Computed values

crystal; symmetry; case; measured; functional; result
α-aluminum fluoride; No. 167; -; -; PET-OMAD-S (machine-learned potential); "G_H 57.78 GPa; VRH Young's modulus 114.0 GPa; elastic tensor component C11 103.4 GPa; elastic tensor component C12 -41.37 GPa; elastic tensor component C13 26.28 GPa; elastic tensor component C33 159.5 GPa"
rutile SnO2; P42/mnm; at 6 GPa; SnO2 (P42/mnm) at ambient pressure: C13 = 155.5 GPa (single crystal), C33 = 449 GPa (single crystal, ultrasonic pulse superposition), C44 = 103.7 GPa (single crystal), Poisson's ratio = 0.291 (polycrystal, 293 K); PBEsol; "elastic tensor component C13 168.8 GPa; elastic tensor component C33 437.6 GPa; elastic tensor component C44 93.40 GPa; Poisson's ratio (Hill) 0.328"
rhombohedral ZnSiN₂ (zinc silicon nitride); No. 160; (0001) in-plane biaxial strain of -0.75%; -; SevenNet-l3i5+D3(BJ) (machine-learned potential); volume 10.4 A^3/atom
hexagonal BN (boron nitride); No. 187; (0001) in-plane biaxial strain of -1.5%; unstrained BN (P-6m2): optical gap = 6.04 eV (deep-UV cryogenic micro-photoluminescence of the exciton); GW (G₀W₀@PBE); computed electronic band gap 6.08 eV
full-Heusler HfNi₂Sn; No. 225; -; Debye temperature = 280 K (calorimetric, low-temperature specific heat); PET-OMAD-S (machine-learned potential); "v_L (polycrystal) 4.408 km/s; shear sound speed (polycrystalline) 2.114 km/s; Debye temperature (elastic) 287.6 K"
tetragonal TaMo₃; No. 123; -; -; r2SCAN; Fermi-surface average of v_F 7.038 10⁵ m/s
cubic K (potassium); No. 229; -2.4% biaxial (110) strain at constant perpendicular cell length; unstrained K (Im-3m): plasma energy = 3.94 eV (from optical plasma edge, core polarisation neglected); PBE+D3(BJ); "average DOS within approximately ±0.2 eV of the Fermi level 0.714 states/eV per atom; Fermi-surface average of v_F 8.368 10⁵ m/s; Drude plasma energy ħω_p averaged over directions 4.352 eV; mean ρ_0 × λ over crystal directions 20.72 10⁻¹⁶ Ω m²; strain energy E_s 2.693 meV per atom; direction-averaged in-plane stress σ_ip (positive for tension) -0.256 GPa"
alpha-molybdenum diboride; -; at 8 GPa; -; PBE; "average DOS within approximately ±0.2 eV of the Fermi level 0.485 states/eV per atom; Fermi-surface average of v_F 6.533 10⁵ m/s"
tetragonal MgZn₂O₃; No. 139; -; -; r2SCAN; formation energy from the elements -2.05 eV per atom
tetragonal ordered AlP₀.₇₅As₀.₂₅; No. 115; -; -; PBEsol; long-wavelength index of refraction (isotropic average) 2.935
antifluorite lithium selenide; No. 225; at 1.5 GPa; Li2Se (Fm-3m) at ambient pressure: volume = 18.05 Å³/atom (diffraction); r2SCAN+D4; volume 17.0 A^3/atom
tetragonal TiNbH₄; No. 123; -; -; MS2; computed electronic band gap 0.00 eV
Cs2SnI6; Fm-3m; -; -; r2SCAN; computed electronic band gap 0.46 eV
hexagonal lithium phosphide; No. 194; -; -; r2SCAN; computed direct gap E_g,dir 2.516 eV
fluorite CdF2; Fm-3m; -; density = 6.351 g/cm³ (CaF2 type, powder, 303 K, X-ray diffraction), a = 5.4 Å (fluorite, 298 K); PBEsol; "theoretical density 6.428 g/cc; average nearest-neighbor distance 2.328 Å; cell length a 5.377 Å; mean distance d_avg of the 8 nearest atoms from the Cd site 2.328 Å"
tetragonal B₃N₂As; No. 119; -; -; PET-MAD-S 1.6+D3(BJ) (machine-learned potential); "average κ_L at 300 K 58.52 W/(m·K); 300 K lattice thermal conductivity (LTC) transverse to the c axis 72.03 W/(m·K); κ_l,avg (300 K, no isotope scattering) 60.71 W/(m·K)"
zinc blende ZnS; No. 216; +2.25% shear deformation between [001] and [110]; unstrained ZnS (zincblende, F-43m): band gap = 3.7 eV (300 K); HSE06@PBE; computed electronic band gap 3.35 eV
rutile magnesium fluoride; -; uniaxial strain ε = -1% along [001]; -; PBEsol; average strain perpendicular to the loading direction 0.281 %
HfVCSi; P4/mmm; on the lattice of HfZrCSi; -; r2SCAN; "average DOS within approximately ±0.2 eV of the Fermi level 0.706 states/eV per atom; Fermi-surface average of v_F 2.364 10⁵ m/s; spin polarization near the Fermi level 84.58 %; largest single-site spin moment (m_max) 1.366 μB"
VCoSi; F-43m; -; VCoSi (Pnma): volume = 12.23 Å³/atom (293 K, diffraction); PET-OMat-S (machine-learned potential); volume 13.3 A^3/atom
B3 aluminum phosphide; -; -; -; PET-OMat-S+D3(BJ) (machine-learned potential); volume 20.3 A^3/atom
CsCl-type CuSc; -; -; -; PBEsol; "elastic tensor component C44 52.40 GPa; Drude plasma energy ħω_p averaged over directions 5.233 eV; mean ρ_0 × λ over crystal directions 9.586 10⁻¹⁶ Ω m²; Poisson's ratio (Hill) 0.307; v_L (polycrystal) 5.359 km/s; shear sound speed (polycrystalline) 2.830 km/s"
tetragonal platinum(II) sulfide; -; at 5 GPa; PtS (P42/mmc) at ambient pressure: band gap = 0.64 eV (thermal gap); TPSS; computed electronic band gap 0.58 eV
Cu3Sn; Pm-3m; on the lattice of Pt3Sn; -; PBEsol; "average nearest-neighbor distance 2.832 Å; mean distance d_avg of the 12 nearest atoms from the Cu site 2.832 Å"